Formula & Space group & experiment & Theory & Result \\
\hline
spherocobaltite (cobalt carbonate) & - & - & PBE0 & computed Eg 5.2 eV \\
cubic lutetium dihydride & - & volume 10.62 Å³/atom (diffraction) & RPBE & volume per atom 11 Å3/atom \\
δ-TaN & Fm-3m & a = 4.336 Å (δ, fcc) & LAK & a-axis length 4.426 Å \\
wurtzite AlN & P63mc & a = 3.111, c = 4.978 Å (wurtzite, bulk macrocrystals) & rVV10 & a-axis length 3.137 Å; length of lattice vector c 5.041 Å \\
cubic yttria & Ia3̄ & formation enthalpy -1905.4 kJ/mol (α, 298 K) & LAK & enthalpy of formation -3.9 eV/atom \\
stannite-type copper zinc germanium selenide & - & Cu2ZnGeSe4 (tetragonal): band gap 1.63 eV & OFR2 & computed Eg 0.0 eV \\
zinc selenide & - & a = 5.668 Å (sphalerite, 298 K) & DFT (r2SCAN) & a-axis length 5.668 Å \\
rock-salt europium selenide & - & a = 6.191 Å & r2SCAN+D3 & a-axis length 6.079 Å \\
CaC2-type lutetium dicarbide & - & a = 3.563, c = 5.964 Å (diffraction) & revPBE & a-axis length 3.602 Å; length of lattice vector c 6.071 Å \\
GdAgGe & P6̄2m & - & optB86b-vdW & enthalpy of formation -0.7 eV/atom \\
demicheleite-(Br) (bismuth sulfobromide) & - & a = 8.02, b = 4.01, c = 9.7 Å (diffraction, on the paper's own axes) & r2SCAN+D4 & a-axis length 8.277 Å; b 4.065 Å; length of lattice vector c 9.901 Å \\
matlockite-type lead fluorobromide & - & - & LAK, Reuss's bound, as under hydrostatic pressure & bulk modulus 39 GPa \\
AlB2-type TiB2 & P6/mmm & volume 8.55 Å³/atom (diffraction) & HSE06+D3 & volume per atom 8 Å3/atom \\
HgSO4 & Pmn21 & a = 6.572, b = 4.778, c = 4.812 Å (diffraction, on the paper's own axes) & revPBE+D3 & a-axis length 6.621 Å; b 4.868 Å; length of lattice vector c 4.927 Å \\
orthorhombic bismuth(III) sulfide & - & a = 11.345, b = 3.994, c = 11.193 Å (diffraction, on the paper's own axes) & MS2 & a-axis length 11.430 Å; b 3.974 Å; length of lattice vector c 11.097 Å \\
sinoite (disilicon dinitride oxide) & - & - & revPBE & C33 311 GPa; C44 130 GPa; C66 73.3 GPa \\